Calculated properties

Formula	Space group	Case	Theory	Remark	Result	measured
orthorhombic In<sub>2</sub>Sn<sub>3</sub>AgAu<sub>2</sub>	C222	lattice fixed to that of Au<sub>2</sub>Ni<sub>3</sub>AgIn<sub>2</sub>	r2SCAN meta-GGA	-	minimum optical phonon frequency ω<sub>min</sub> at the Γ point (imaginary modes negative) 59.85 cm^-1	-
RhNi3	I4/mmm	-	r2SCAN meta-GGA	-	crystal density 10.06 g/cm³; average nearest-neighbor distance 2.533 Å; lattice constant a 3.583 Å; lattice constant c 7.174 Å; average Rh-site bond length (12 nearest neighbors) 2.534 Å	-
cubic strontium scandate	Fd-3m	-	HSE06+BSE	-	binding energy E<sub>bind</sub> of the lowest momentum-direct exciton 0.771 eV; E<sub>opt</sub> (first bright exciton) 4.983 eV; 589 nm refractive index with excitonic contributions included 2.050	-
orthorhombic LiRbBr<sub>2</sub>	Immm	[100] axis strained by +1.5%, remaining dimensions unchanged	vdW-DF2	-	energy difference ΔE with respect to the unstrained lattice 0.565 meV atom⁻¹; uniaxial tensile stress (negative in compression) 0.427 GPa	-
Rb3KS2	P-4m2	-	BLYP	-	compression modulus 15 GPa	-
cubic titanium disulfide	Fd-3m	-	SCAN	doubtful: it includes the strain energy of another functional's geometry	formation enthalpy -1.53 eV/atom	TiS2 (P-3m1): formation enthalpy -1.406 eV/atom (powder, thermochemical tables of Kubaschewski et al.)
rhombohedral BiZr<sub>2</sub>NaTe<sub>2</sub>	R-3m	-	BLYP	doubtful: it includes the strain energy of another functional's geometry	formation enthalpy -0.68 eV/atom	-
W2MoS6	Cm	+2.4% biaxial strain in the (001) plane, other dimensions held	PET-OMat-S+D3(BJ) (machine-learned potential)	-	minimum optical phonon frequency ω<sub>min</sub> at the Γ point (imaginary modes negative) 107.7 cm^-1	-